Calculated properties

Q: What does r2SCAN give for HfTaIn4 (No. 123)?
A: The unit-cell edge length a is 3.026 Å, the lattice parameter c is 7.307 Å, the theoretical density is 10.16 g cm⁻³, the avg. NN distance rNN is 2.916 Å, the average distance from Hf to its 12 nearest neighbors is 3.065 Å and the average distance from Ta to its 12 nearest neighbors is 3.065 Å.

Task: estimate the PBEsol result for NaInCl4 (sodium tetrachloroindate) (No. 82) (remark: doubtful: two programs disagree under PBEsol).
Answer: atomic volume 33.9 Å³/atom

Task: estimate the r2SCAN result for KRb2InCl6 (No. 148).
Answer: theoretical density 2.812 g cm⁻³, avg. NN distance rNN 2.739 Å, unit-cell edge length a 7.836 Å, lattice parameter c 17.90 Å and mean bond length between the Rb site and its 9 nearest neighbours 3.638 Å

Q: What does r2SCAN give for TiPdS2 (R-3m)?
A: The atomic volume is 18.3 Å³/atom.

Q: What does HSE06 give for Mg2CdNi3Zn2 (No. 71)?
A: The mean density of states in a window of roughly ±0.2 eV centred on EF is 0.234 states/eV per atom.

Task: estimate the PBEsol result for orthorhombic lead(II) fluoride (remark: without LO-TO splitting).
Answer: highest optical phonon frequency at Γ 350 1/cm
Experimentally, PbF2 (Fm-3m) has a highest zone-centre phonon of 257 cm⁻¹ (300 K, Raman scattering).

Q: What does r2SCAN-L give for CsSiS3 (No. 2)?
A: The formation energy is -0.98 eV per atom.

Q: What does r2SCAN give for ordered MoAs0.4P0.6 (No. 187)?
A: The theoretical density is 7.958 g cm⁻³, the avg. NN distance rNN is 2.473 Å, the unit-cell edge length a is 3.272 Å, the lattice parameter c is 16.26 Å and the mean bond length between the Mo site and its 6 nearest neighbours is 2.493 Å.

Task: estimate the PBEsol result for GaAl2P3 (No. 156) (uniaxial strain ε = -1.6% along [0001]).
Answer: strain energy Es 2.533 meV per atom and longitudinal stress in uniaxial tension (+) or compression (−) -2.419 GPa

Q: What does PBEsol give for InGa2AsP2 (I-4m2)?
A: The calculated electronic band gap is 0.70 eV.

Q: What does r2SCAN give for CaY2F8 (C2/m) (remark: doubtful)?
A: The hole eff. mass (directional harmonic avg.) is 6.054 m₀.

Task: estimate the r2SCAN result for wolframite-type ScNbO4 (P2/c) (-2% uniaxial strain along [001]).
Answer: calculated electronic band gap 4.00 eV
Experiment gives unstrained ScNbO4 (monoclinic wolframite-type, P2/c) a band gap of 4.8 eV (powder, UV-vis diffuse reflectance).

Task: estimate the PBEsol result for TiP (P-6m2) (remark: without LO-TO splitting).
Answer: highest optical phonon frequency at Γ 355 1/cm

Task: estimate the LAK result for IrPt (I41/amd).
Answer: atomic volume 15.3 Å³/atom

Q: What does rVV10 give for Bi4Sb2S3 (No. 164)?
A: The atomic volume is 29.7 Å³/atom.

Task: estimate the HSE06 result for LuMo5 (P4/mmm) (-1% uniaxial strain along [100]).
Answer: calculated electronic band gap 0.00 eV

Q: What does r2SCAN give for CsKLi2Se2 (No. 99)?
A: The atomic volume is 27.5 Å³/atom.

Task: estimate the HSE12s result for sphalerite zinc(II) selenide (uniaxial strain ε = +0.5% along [110]).
Answer: calculated minimum vertical band gap 2.604 eV
In the lab, unstrained ZnSe (F-43m) shows a band gap of 2.67 eV (300 K, direct).

Task: estimate the r2SCAN result for InGa5As6 (P3m1) (on the lattice of InGa5P6).
Answer: avg. NN distance rNN 2.379 Å and mean bond length between the As site and its 4 nearest neighbours 2.396 Å

Q: What does AM05 give for CsH2I (No. 59) (remark: doubtful: it includes the strain energy of another functional's geometry)?
A: The formation energy is -0.77 eV per atom.

Task: estimate the HSE06 result for MgCd7SSe7 (No. 156) (biaxial ε∥ = -0.5%, (0001) plane).
Answer: relative change in the (0001) interplanar spacing 0.427 %

Task: estimate the LAK result for BaLa2Co (No. 160) (remark: doubtful: it includes the strain energy of another functional's geometry).
Answer: formation energy 0.17 eV per atom

Q: What does MS0 give for TiRhIr2Al8 (No. 123) (remark: doubtful: it includes the strain energy of another functional's geometry)?
A: The formation energy is -0.51 eV per atom.

Q: What does HSE06 give for ordered Sc0.5Al0.5N (No. 123) (+2.4% (001) biaxial strain, out-of-plane dimension fixed)?
A: The calculated electronic band gap is 1.92 eV.

Q: What does r2SCAN give for ordered Sn0.375Ge0.25Si0.375 (No. 156) (pressurized to 1.5 GPa)?
A: The atomic volume is 25.4 Å³/atom.

Task: estimate the MACE-MPA-0 (machine-learned potential) result for FeCo3Ga4 (No. 123).
Answer: lowest ω_opt(Γ) (< 0 if imaginary) 90.20 1/cm

Q: What does rVV10 give for Au3SF2 (No. 71) (uniaxial strain ε = +1.6% along [100])?
A: The mean density of states in a window of roughly ±0.2 eV centred on EF is 0.279 states/eV per atom, the strain energy Es is 0.795 meV per atom and the longitudinal stress in uniaxial tension (+) or compression (−) is 0.955 GPa.

Q: What does PBEsol+DMFT give for Ta2NbCN2 (Pm)?
A: The largest persistent d-electron local moment in the paramagnet is 0.066 μ_B, the largest instantaneous d-shell moment m_inst is 1.607 μ_B and the mass enhancement m*/m is 1.020.

Task: estimate the r2SCAN result for ScCu2GaO4 (No. 164) (pressurized to 12 GPa).
Answer: unit-cell edge length a 3.005 Å, lattice parameter c 11.36 Å, theoretical density 5.718 g cm⁻³, avg. NN distance rNN 1.861 Å, shortest center-to-vertex distance in the O coordination polyhedron 1.803 Å and maximum distance from O to its first-shell neighbors 1.987 Å

Q: What does PBEsol give for WNiCuAl (No. 216)?
A: The compression modulus is 211 GPa.

Q: What does r2SCAN give for K2YRuO6 (No. 225)?
A: The mean density of states in a window of roughly ±0.2 eV centred on EF is 0.432 states/eV per atom, the shear modulus (VRH average) is 72.22 GPa, the Hill-averaged Young's modulus is 183.0 GPa, the C11 is 287.4 GPa, the C12 is 52.84 GPa and the C44 is 51.64 GPa.

Task: estimate the PET-MAD-S 1.6 (machine-learned potential) result for ordered Ga0.75Al0.25As (No. 38).
Answer: atomic volume 22.8 Å³/atom